{"formula": "monoclinic Se2O5", "sg": "P21/c", "xc": "r²SCAN+rVV10", "energy of formation [eV per atom]": -0.57, "expt.": "formation enthalpy = -414.6 kJ/mol, or -0.6139 eV/atom (298.15 K, solution calorimetry)"}
{"formula": "rhombohedral Cs3Ag3Bi2 intermetallic", "sg": "R-3m", "xc": "r2SCAN meta-GGA", "energy of formation [eV per atom]": -0.34}
{"formula": "alpha-ZrNI", "sg": "Pmmn", "xc": "r²SCAN+D4", "energy of formation [eV per atom]": -1.68}
{"formula": "triclinic CuGe12Si17P2", "sg": "P1", "case": "spin-paired calculation", "xc": "r2SCAN meta-GGA", "energy of formation [eV per atom]": 0.01}
{"formula": "monoclinic erbium bismuth chloride ErBiCl6", "sg": "C2", "xc": "r²SCAN+rVV10", "energy of formation [eV per atom]": -1.95}
{"formula": "InV2O6", "sg": "C2/m", "xc": "HSE06 hybrid DFT", "energy of formation [eV per atom]": -2.23}
{"formula": "double perovskite Ba2TmNbO6", "xc": "r²SCAN+rVV10", "energy of formation [eV per atom]": -3.52}
{"formula": "monoclinic SrGeO3", "sg": "P21/c", "xc": "r2SCAN meta-GGA", "energy of formation [eV per atom]": -2.50}
{"formula": "pyrite CoS2", "xc": "r2SCAN meta-GGA", "energy of formation [eV per atom]": -0.46, "expt.": "formation enthalpy = -153 kJ/mol"}
{"formula": "aragonite-type SrCO3", "xc": "r²SCAN+rVV10", "energy of formation [eV per atom]": -2.51, "expt.": "formation enthalpy = -1218 kJ/mol (strontianite, 298 K)"}
{"formula": "Magnéli phase V4O7", "xc": "HSE06 hybrid DFT", "energy of formation [eV per atom]": -2.68, "expt.": "formation enthalpy = -635 kcal/mol (298 K)"}
{"formula": "cubic ordered Hf0.75Zr0.25C", "sg": "Pm-3m", "xc": "r2SCAN meta-GGA", "energy of formation [eV per atom]": -1.06}
{"formula": "triclinic AgGa3(NO2)4(NO3)16", "sg": "P1", "xc": "r²SCAN+rVV10", "energy of formation [eV per atom]": -0.40}
{"formula": "monoclinic AgGa(SO4)2", "sg": "C2/m", "xc": "r²SCANh", "energy of formation [eV per atom]": -1.46}
{"formula": "tetragonal silver bismuth magnesium oxide Ag16BiMg7O32", "sg": "I-4", "case": "spin-paired calculation", "xc": "r2SCAN meta-GGA", "energy of formation [eV per atom]": -0.82}
{"formula": "β-HfMo2O8", "xc": "r2SCAN meta-GGA", "energy of formation [eV per atom]": -2.55}
{"formula": "monoclinic sodium titanium oxide Na4Ti5O12", "sg": "Cm", "xc": "r2SCAN meta-GGA", "energy of formation [eV per atom]": -2.94}
{"formula": "monoclinic CrTe16Se7O56", "sg": "Cm", "xc": "HSE06+D3", "energy of formation [eV per atom]": -0.87}
{"formula": "tetragonal copper nickel oxide CuNi2O4", "sg": "I41/amd", "xc": "HSE06 hybrid DFT", "energy of formation [eV per atom]": -0.94}
{"formula": "CaIn5O8", "sg": "R-3m", "xc": "r2SCAN meta-GGA", "energy of formation [eV per atom]": -1.94}
{"formula": "Cu2HgSnTe4", "sg": "I-42m", "xc": "r²SCAN+rVV10", "energy of formation [eV per atom]": -0.16}
{"formula": "Zr2PbN", "sg": "P63/mmc", "xc": "r2SCAN meta-GGA", "energy of formation [eV per atom]": -1.10}
{"formula": "Sc2GeS", "sg": "R-3m", "xc": "r2SCAN meta-GGA", "energy of formation [eV per atom]": -1.52}
{"formula": "orthorhombic ordered SnTe0.75S0.25", "sg": "Pmn21", "xc": "HSE06 hybrid DFT", "energy of formation [eV per atom]": -0.27}
{"formula": "hexagonal titanium molybdenum nitride Ti5MoN6", "sg": "P63/mmc", "xc": "r2SCAN meta-GGA", "energy of formation [eV per atom]": -1.66}
{"formula": "tetragonal calcium rhodium germanide CaRh4Ge6", "sg": "I-42m", "xc": "r2SCAN meta-GGA", "energy of formation [eV per atom]": -0.57}
{"formula": "Li2BeSiO4", "sg": "Pc", "xc": "r²SCAN+rVV10", "energy of formation [eV per atom]": -2.87}
{"formula": "tetragonal ZnPt(CN)4", "sg": "P42/mcm", "xc": "r²SCAN+rVV10", "energy of formation [eV per atom]": 0.12}
{"formula": "orthorhombic cesium iridium vanadium fluoride Cs12Ir3VF28", "sg": "Immm", "xc": "r2SCAN meta-GGA", "energy of formation [eV per atom]": -2.69}
{"formula": "monoclinic LaPO4", "sg": "P21/c", "xc": "r²SCAN+rVV10", "energy of formation [eV per atom]": -3.35, "expt.": "formation enthalpy = -1994 kJ/mol, or -3.445 eV/atom (powder, 298 K, oxide melt solution calorimetry)"}
{"formula": "rhombohedral Ba3P2O6", "sg": "R-3m", "case": "spin-paired calculation", "xc": "r2SCAN meta-GGA", "energy of formation [eV per atom]": -2.79}
{"formula": "Y8Si11", "sg": "Imm2", "xc": "GGA-PBEsol", "energy of formation [eV per atom]": -0.84}